Simulation summary

According to DFT (PBEsol), CrNiAs [P-62m] (-3.6% biaxial strain in the (0001) plane) has a density of states N(E) averaged over approximately E_F ± 0.2 eV of 0.709 states/eV per atom, a spin polarization near the Fermi level of 26.73 %, a maximum site-projected spin moment of 2.513 Bohr magnetons, an energy difference ΔE with respect to the unstrained lattice of 25.61 meV per atom and an average in-plane stress (tensile positive) of -9.537 GPa. When unstrained CrNiAs (P-62m) is measured, the ordered moment is 1.25 μB (powder, for Cr, neutron diffraction).
According to MS2, Co2CuAl [P-6m2] has a density of states N(E) averaged over approximately E_F ± 0.2 eV of 0.440 states/eV per atom, a mean Fermi velocity ⟨v_F⟩ of 4.049 10⁵ m/s, a spin polarization near the Fermi level of -13.29 % and a maximum site-projected spin moment of 1.473 Bohr magnetons.
According to DFT (PBE), Au2Bi2PNCl2 [R3m] (at 1.5 GPa) has a density of states N(E) averaged over approximately E_F ± 0.2 eV of 0.312 states/eV per atom.
At the optB88-vdW level, B2 WMo [Pm-3m] shows a density of states N(E) averaged over approximately E_F ± 0.2 eV of 0.512 states/eV per atom.
At the DFT (PBEsol) level, CPb3 [P-4m2] (+1% biaxial strain in the (001) plane) shows a density of states N(E) averaged over approximately E_F ± 0.2 eV of 0.526 states/eV per atom, a mean Fermi velocity ⟨v_F⟩ of 6.527 10⁵ m/s and an average in-plane stress (tensile positive) of 0.676 GPa.
According to MS2, LiPdGa2 [Fm-3m] (at 5 GPa) has a density of states N(E) averaged over approximately E_F ± 0.2 eV of 0.206 states/eV per atom and a mean Fermi velocity ⟨v_F⟩ of 11.21 10⁵ m/s.
At the DFT (r2SCAN) level, alpha-Pd3Mg shows a density of states N(E) averaged over approximately E_F ± 0.2 eV of 0.804 states/eV per atom.
According to DFT (PBEsol), ZrMoC2 [P4/mmm] has a density of states N(E) averaged over approximately E_F ± 0.2 eV of 0.416 states/eV per atom, a mean Fermi velocity ⟨v_F⟩ of 6.371 10⁵ m/s, an arithmetic mean of the Voigt and Reuss shear moduli of 189.0 GPa, a modulus of elasticity (Hill average) of 465.6 GPa, an elastic stiffness c11 of 508.1 GPa and an elastic stiffness c12 of 234.8 GPa.
According to DFT (PBEsol), HfFeH2 [Cmmm] (remark: doubtful) has a density of states N(E) averaged over approximately E_F ± 0.2 eV of 0.554 states/eV per atom.
According to DFT (PBEsol), Nb2HfSi6 [C222] has a density of states N(E) averaged over approximately E_F ± 0.2 eV of 0.229 states/eV per atom.
At the DFT (PBE) level, KAlSTe [Pmm2] shows a density of states N(E) averaged over approximately E_F ± 0.2 eV of 0.037 states/eV per atom.
At the DFT (PBE) level, MnCu3 [Cmmm] (+0.75% uniaxial strain along [010]) (remark: not the ground state) shows a density of states N(E) averaged over approximately E_F ± 0.2 eV of 0.452 states/eV per atom, a mean Fermi velocity ⟨v_F⟩ of 4.554 10⁵ m/s, a spin polarization near the Fermi level of -34.97 % and a maximum site-projected spin moment of 3.379 Bohr magnetons.